Calculated properties

[r2SCAN+rVV10] C7H6As2 (space group P21) (remark: doubtful): hole conductivity effective mass (directional harmonic mean) = 2.745 m0
[SevenNet-0 (machine-learned potential)] TaAl₂O₄ (space group Imma): ΔH_f = -2.3 eV/atom
[LDA] Ga₂B₂N₃As (space group P3m1): near-Fermi-level density of states (DOS, window half-width ≈ 0.2 eV) = 0.226 states/eV per atom
[GGA-PBEsol] Pd₄SnSb (space group P4mm): volume per atom = 17 Å³/atom
[PBEsol+DMFT] α-cobalt metal (space group P6₃/mmc): largest long-lived d-shell local moment in the paramagnetic state = 0.633 Bohr magnetons, maximum instantaneous local moment of a d shell = 1.579 Bohr magnetons, quasiparticle mass enhancement = 1.991
[PET-OMat-S (machine-learned potential)] Ag₂CoNiAl₄ (space group P4mm): lowest q = 0 optical phonon frequency ν_opt (minus sign if imaginary) = 47.91 1/cm
[r²SCAN] Mg2Ni2Si3 (space group C2/m): volume per atom = 14 Å³/atom
[HSE] neptunium mononitride (NpN) (space group P6₃/mmc): near-Fermi-level density of states (DOS, window half-width ≈ 0.2 eV) = 0.098 states/eV per atom, spin polarisation near the Fermi level = 76.58 %, largest on-site spin moment = 3.393 Bohr magnetons; vs observed: NpN (Fm-3m): ordered moment 1.4 μB (for Np, on a polycrystal)
[HSE] ordered Mg₀.₅Cd₀.₅Te (space group Pmn2₁): configurational energy (Pmc21 ordering taken as zero) = -0.182 meV/atom
[HSE] weberite-type La3TaO7 (space group Cmcm): calculated band gap = 5.0 eV; vs observed: band gap 4.6 eV (orthorhombic weberite)
[r2SCAN+D3(BJ)] S (space group Pnnm), +3% biaxial strain in the (001) plane: effective mass of electrons = 1.00 m0
[PET-OMat-S (machine-learned potential)] Ta₄V₆SnSi (space group P3̄m1): ΔH_f = -0.2 eV/atom